## Be4Ni3Si2 in R3m
PBEsol results
net magnetic moment μ: 0.0 μB per atom

## FeCaN in P4/mmm
r2SCAN results
cell volume per atom: 16 A^3/atom

## ordered Ga0.25Al0.75N in R3m
HSE06 results
calculated minimum direct energy gap: 4.16 eV
bandgap calculated with spin–orbit coupling (SOC): 3.90 eV
mass per unit volume: 4.03 g cm⁻³
energy relative to competing phases: 27 meV/atom
lab value: Ga0.25Al0.75N (alloy, wurtzite, P63mc): band gap 5.25 eV (film, 300 K, deep-UV photoluminescence)

## InSBr in Pbca
HSE06 results
calculated E_gap: 3.2 eV

## ordered CaTe0.5Se0.5 in R-3m
r2SCAN+rVV10 results
cell volume per atom: 29 A^3/atom

## GaBe2CuS4 in I-4, carriers: electrons
PBEsol, with HSE06's band energies results
electron mobility μe along the most favorable axis, from full electron–phonon matrix elements: 150 cm2/V·s
ab-plane electron mobility μe for tetragonal, trigonal or hexagonal symmetry: 150 cm2/V·s
c-axis electron mobility (tetragonal, trigonal or hexagonal): 73 cm2/V·s
weighted electron mobility μ(m*_DOS/me)^(3/2): 60 cm2/V·s
momentum relaxation time τm of electrons: 37 fs
magnitude of the thermoelectric power α for electron doping of 10¹⁸ cm⁻³ within that model: 400 μV/K

## ZrCaO3 in R-3c
r2SCAN+rVV10 results
mass per unit volume: 4.56 g cm⁻³
energy relative to competing phases: 38 meV/atom
energy of cohesion: 6.96 eV per atom
lab value: ZrCaO3 (perovskite type, Pnma): density 4.621 g/cm³ (X-ray cell volume)

## SnYLiTe3 in Imm2, temperature: 600, bands: hse06, carriers: holes, doping: 19
strained cells' levels (r2SCAN, without spin-orbit coupling) results
deformation potential constant for holes: 1.8 eV

## Ca2Sr3Ge2N6 in C2/m
r2SCAN results
shear modulus G: 45 GPa
elastic modulus (E): 116 GPa

## SnAl2In2Te4 in C2
HSE06 results
calculated E_gap: 1.8 eV

## body-centered tetragonal ZnO
DD-RSH-CAM with spin-orbit coupling results
calculated excess of the smallest direct bandgap over the fundamental bandgap at the DD-RSH-CAM level: 0.00 eV

## L21 AlHfPd2
r2SCAN results
shear modulus G: 22 GPa
elastic modulus (E): 63 GPa

## Hf2ScB2N2 in P63/mmc, spin-orbit: if heavy
the Boltzmann equation for a metal (on r2SCAN's electron-phonon coupling, with PBEsol's spin-orbit correction) results
phonon-limited electrical resistivity at 300 K (r2SCAN, including any spin-orbit correction): 26.64 micro-ohm cm
phonon-limited electrical resistivity at 300 K in the lowest-resistivity direction: 22.37 micro-ohm cm
electrical resistivity anisotropy ratio (max/min): 1.92
electron λ_mfp (300 K, r2SCAN, any SOC correction applied): 7.2 nm
Drude relaxation time at 300 K (r2SCAN, with any spin-orbit correction): 11.1 fs
ρ(300 K) for 8 nm × 8 nm wire (r2SCAN, SOC-corrected where applicable): 38.1 micro-ohm cm

## CeCmO4 in P21/m
Boltzmann equation in r2SCAN results
remark: without scattering by electrons or spins
anisotropy factor κ_lat(max)/κ_lat(min) at T = 300 K from the BTE with the r2SCAN meta-GGA: 1.75
minimum principal component of κph(300 K) from the BTE at the r²SCAN level: 2.22 W/m·K
average lattice thermal conductivity at 300 K (r2SCAN): 2.9 W/m·K

## AlNaSbAs3 in Pnma
r2SCAN+rVV10 results
bulk elastic modulus: 34 GPa

## HfMnSi2Se6 in R3
HSE06+D3 results
cell volume per atom: 23 A^3/atom

## orthorhombic BeSiN2 in Pna21, temperature: 300
PBEsol results
lattice thermal conductivity along the most conductive direction at 300 K from the Boltzmann transport equation with PBEsol: 159.87 W/m·K
orientation-averaged κph at 300 K with all elements monoisotopic, from PBEsol Boltzmann transport: 163.62 W/m·K
proportion of heat-carrying phonon scattering caused by 4-phonon interactions at 300 K (Peierls-Boltzmann equation, DFT-PBEsol): 1.7 %
Λ50 (PBEsol phonon BTE, 300 K): 225.1 nm
PBEsol lattice thermal conductivity κa at T = 300 K from the Peierls–Boltzmann equation: 159.15 W/m·K
lattice thermal conductivity along the b axis at 300 K from the Boltzmann transport equation with PBEsol: 153.50 W/m·K

## Cu2Pb8O9 in P1, temperature: 300
Boltzmann equation in PET-MAD, on a structure that the potential relaxed and DFT didn't results
relative weight of the Wigner coherence term in κ_lat at 300 K (BTE with an ML interatomic potential): 48.02 %
Γ_4ph/Γ_total of heat-carrying modes (300 K, BTE, ML potential): 16.6 %
MLIP-BTE mean free path Λ50 at 50% thermal conductivity accumulation at 300 K: 4.4 nm
lattice thermal conductivity along the a axis at 300 K from the Boltzmann transport equation with a machine learning interatomic potential: 0.85 W/m·K
phononic thermal conductivity κph parallel to the crystallographic b axis at 300 K from the BTE with a machine learning potential (MLP): 0.30 W/m·K
κL along c at 300 K (MLIP-BTE): 0.54 W/m·K

## Fe8O9 in P-1
r2SCAN+U results
shear modulus G: 68 GPa
elastic modulus (E): 178 GPa

## (10-14)-oriented La2GeTe surface in R-3m
r2SCAN+rVV10 results
surface formation energy: 0.7 J/m^2

## PbVO3 in I4/m
r2SCAN+U results
shear modulus G: 43 GPa
elastic modulus (E): 108 GPa

## (2 0 1)-oriented CuCo3Fe8 surface in P4/mmm
r2SCAN results
surface formation energy: 2.6 J/m^2

## NiBa2CsO4 in P4/mbm
r2SCAN+U results
remark: the magnetic order is undecided
net magnetic moment μ: 0.0 μB per atom

## (10-17)-oriented Tc2Cr3C4 surface in R3m, no spin
r2SCAN results
surface formation energy: 3.1 J/m^2